LaC8 (P6/mmm) was studied in MACE-MPA-0 (machine-learned potential), where its arithmetic mean of the Voigt and Reuss shear moduli equals 90.72 GPa, its E_Hill equals 238.2 GPa, its second-order elastic constant C11 equals 604.3 GPa, its second-order elastic constant C12 equals 115.0 GPa, its second-order elastic constant C13 equals 44.74 GPa and its second-order elastic constant C33 equals 364.0 GPa. The (110) surface of Fe5O8 (C2/m) (4.8 Å film) was studied in HISS, where its magnetic moment per atom equals 1.69 Bohr magnetons per atom. Co2FeAl (Fm-3m) was studied in r²SCAN, where its mean density of states in a window of roughly ±0.4 eV centred on E_F equals 0.378 states/eV per atom, its spin polarization near E_F equals -2.96 % and its highest spin magnetic moment among all atomic sites equals 2.947 μB. As measured, CoFe0.5Al0.5 (Pm-3m) has an ordered moment of 2.68 μB (film, 10 nm, for Fe, 300 K, XMCD sum rules). Va_Ba^{0} in trigonal Ba2Sr7 (P-31m) (Sr-rich limit, 27-atom supercell) was studied in GGA-PBEsol (remark: doubtful), where its ΔE_f equals 1.02 eV. a hexagonal dihafnium sulfide(11-20) slab (P6_3/mmc) (10.0-Å-thick slab) was studied in PET-OMat-S (machine-learned potential), where its surface energy γ equals 1.75 J m-2. Au_Si in akimotoite (magnesium metasilicate) (R-3) (1/8 substitution) was studied in r2SCAN+D3(BJ)-ATM (remark: doubtful: it includes the strain energy of another functional's geometry), where its ΔE_sub equals 10.72 eV. N substituting for O (next to 2 Ca and 3 In) in CaIn2O4 (Cmcm) (1 in 16) was studied in AM05 (remark: doubtful: it includes the strain energy of another functional's geometry), where its ΔE_sub equals 4.76 eV. Within r2SCAN+D3(BJ)-ATM, Cd substituting for Li in Li2LaAlO4 (I-42m) (1 in 8) is found to have a ΔE_sub of 4.82 eV. SnTe2 (P42/nmc) was studied in rVV10 (remark: doubtful: it relaxed to a cell whose proportions differ from the given one's by over 8%), where its mean density of states in a window of roughly ±0.4 eV centred on E_F equals 0.376 states/eV per atom, its arithmetic mean of the Voigt and Reuss shear moduli equals 7.36 GPa, its E_Hill equals 20.36 GPa, its second-order elastic constant C11 equals 46.18 GPa, its second-order elastic constant C12 equals 21.65 GPa and its second-order elastic constant C13 equals 24.69 GPa. I_Te in trigonal WMoSe3Te (P-3m1) (1/8 substitution) was studied in HSE06+D3(BJ) (remark: doubtful: it includes the strain energy of another functional's geometry), where its ΔE_sub equals 1.13 eV. spinel NiRh2S4 was studied in GGA-PBEsol, where its volume equals 15.7 Å3/atom. Within AM05, a tetragonal CaCu2Al2(100) slab (P4/nmm) (6.2-Å-thick slab) is found to have a vacuum work function of 3.27 eV.